{"compound": "Mn₃Rh₂Pt intermetallic", "space_group": "P-3m1, #164", "system": "(10-10) surface, 11.1 Å film", "method": "GGA-PBEsol", "total magnetic moment per atom [μB per atom]": 2.11}
{"compound": "VPd₉Zn₂ intermetallic", "space_group": "P4/mmm, #123", "system": "neutral Pd vacancy (Vac_Pd) (site 3 of 4), 48-atom cell", "method": "GGA-PBEsol", "density of states within about 0.4 eV of the Fermi energy [states/eV per atom]": 0.875}
{"compound": "NbMo2Pt", "space_group": "P42/mmc", "method": "HSE", "density of states within about 0.4 eV of the Fermi energy [states/eV per atom]": 0.878}
{"compound": "cubic perovskite strontium ferrate(IV)", "space_group": "Pm-3m, #221", "system": "vanadium-for-Fe substitution, 1 in 7", "method": "HSE", "density of states within about 0.4 eV of the Fermi energy [states/eV per atom]": 0.069, "spin polarization near the Fermi level [%]": 99.56, "total magnetic moment per cell [μB]": 25, "largest local magnetic moment (spin contribution) [μB]": 3.701}
{"compound": "Sc₂HfIn₃ intermetallic", "space_group": "P4/mmm, #123", "system": "(1 0 1) surface, 6.1 Å film", "method": "r2SCAN+D3(BJ)-ATM", "density of states within about 0.2 eV of the Fermi energy [states/eV per atom]": 0.846}
{"compound": "beryllium cadmium selenide BeCdSe₂", "space_group": "Pmc2₁, #26", "system": "(0 1 0) surface, 20.9 Å film", "method": "SCAN+rVV10", "calculated min. direct gap [eV]": 2.072}
{"compound": "InGaAsSb", "space_group": "P4mm", "system": "(110) surface, 8.1 Å film", "method": "TM", "remark": "doubtful: it includes the strain energy of another functional's geometry", "surface energy σ [J/m2]": 0.38}
{"compound": "AgAlGaLiS₄", "space_group": "I-4, #82", "method": "rSCAN", "formation energy per atom [eV per atom]": -1.07}
{"compound": "Ir4Al2InSn3", "space_group": "Pm", "method": "HISS", "V/N [Å^3/atom]": 17.8}
{"compound": "Fe2ZnAl", "space_group": "I-4m2", "method": "vdW-DF2", "density of states within about 0.2 eV of the Fermi energy [states/eV per atom]": 0.643, "⟨vF⟩ [10⁵ m/s]": 3.833, "spin polarization near the Fermi level [%]": -39.60, "largest local magnetic moment (spin contribution) [μB]": 2.255}
{"compound": "GeHf₂O₈Sn", "space_group": "Cmm2, #35", "system": "neutral Sn-on-Ge antisite (Sn_Ge), 48-atom cell, from the pure elements", "method": "PET-MAD-S 1.6 (machine-learned potential)", "formation energy E_f [eV]": -0.28}
{"compound": "yttrium disilicide (YSi₂)", "space_group": "P6/mmm, #191", "method": "r²SCAN", "lattice constant a [Å]": 4.063, "c lattice constant [Å]": 4.001, "experimental value": "a = 3.85, c = 4.14 Å (AlB2 type)"}
{"compound": "rubidium silver niobium sulfide Rb₂AgNbS₄", "space_group": "Fddd, #70", "system": "(1 0 0) surface, 5.8 Å film", "method": "HSE", "E_vac − E_VBM [eV]": 4.30}
{"compound": "C₂GeNb₄Sb (11-20) surface", "space_group": "P-6m2, #187", "system": "8.2 Å film", "method": "r²SCAN", "surface energy σ [J/m2]": 2.12}
{"compound": "magnesium cadmium zinc selenide MgCdZn₂Se₄", "space_group": "Cm, #8", "method": "r²SCAN", "calculated min. direct gap [eV]": 1.795}
{"compound": "Ga5P2Sb3", "space_group": "Imm2", "system": "(100) surface, 6.2 Å film", "method": "HSE", "calculated min. direct gap [eV]": 0.874, "experimental value": "GaP0.40Sb0.60 (alloy, zinc blende, F-43m): band gap 1.04 eV (film, 300 K, spectroscopic ellipsometry)"}
{"compound": "Y₃Ni₂CuAl₃ intermetallic", "space_group": "P-62m, #189", "system": "(10-10) surface, 12.1 Å film", "method": "vdW-DF3-opt2", "work function φ [eV]": 3.32}
{"compound": "lanthanum zinc silicide LaZnSi", "space_group": "Cmcm, #63", "method": "r²SCAN", "Debye temperature derived from elastic moduli [K]": 384.1}
{"compound": "AlAsInSb (1 1 0) surface", "space_group": "Pmn2₁, #31", "system": "11.2 Å film", "method": "LDA", "conduction band minimum below the vacuum level [eV]": 4.05}
{"compound": "CaYRh4Sn2", "space_group": "P-6m2", "system": "(11-20) surface, 4.4 Å film", "method": "HSE", "work function φ [eV]": 3.64}
{"compound": "CsBr3", "space_group": "R-3m", "method": "r²SCAN", "V/N [Å^3/atom]": 38.2}
{"compound": "magnesium lanthanum manganese oxide MgLa₂MnO₆", "space_group": "R-3, #148", "system": "Cu-for-Mg substitution (Cu_Mg), 1 in 4", "method": "GGA-PBEsol", "remark": "doubtful", "energy of substitution [eV]": 4.87}
{"compound": "platinum tantalum selenide PtTa₂Se₆", "space_group": "C2/m, #12", "system": "free-standing 2D crystal, 2 layers", "method": "HISS", "calculated band gap Eg [eV]": 0.00}
{"compound": "Fr2ThI6", "space_group": "P-3m1", "system": "(10-10) surface, 21.8 Å film", "method": "HISS", "E_vac − E_VBM [eV]": 6.56}
{"compound": "InCrO2", "space_group": "R-3m", "system": "(11-20) surface, 6.0 Å film", "method": "r²SCAN", "largest local magnetic moment (spin contribution) [μB]": 2.571}
{"compound": "BaCa2Zn11", "space_group": "Immm", "method": "r²SCAN", "V/N [Å^3/atom]": 18.9}
{"compound": "Ca₄Cu intermetallic", "space_group": "Pm-3m, #221", "system": "Pd-for-Cu substitution (Pd_Cu), 1 in 8", "method": "r2SCAN+SOC", "remark": "doubtful", "energy of substitution [eV]": -1.63}
{"compound": "scandium uranium cobalt germanide ScUCo₃Ge", "space_group": "P6₃mc, #186", "method": "SevenNet-0 (machine-learned potential)", "bulk elastic modulus [GPa]": 145}
{"compound": "Ge₂S₃Sn₄Te₃", "space_group": "Pm, #6", "system": "As-for-Te substitution (As_Te) (next to 6 Sn), 1 in 6", "method": "GGA-PBEsol", "energy of substitution [eV]": 0.31}
{"compound": "Ta3W3Mo", "space_group": "R3m", "method": "EAM (force field)", "bulk elastic modulus [GPa]": 250}
{"compound": "S₂TeZn₃ (10-10) surface", "space_group": "P6₃mc, #186", "system": "6.8 Å film", "method": "HSE03+SOC", "conduction band minimum below the vacuum level [eV]": 3.77}
{"compound": "zirconium titanium nitride ZrTi₅N", "space_group": "Cm, #8", "method": "GGA-PBEsol", "formation energy per atom [eV per atom]": -0.58}